Calculated properties

In the lab, WOCl4 (I4) shows a volume of 23.94 Å³/atom (diffraction). At the r2SCAN+D4 level, tetragonal WOCl<sub>4</sub> in No. 79 shows an average volume per atom of 23.8 A^3/atom.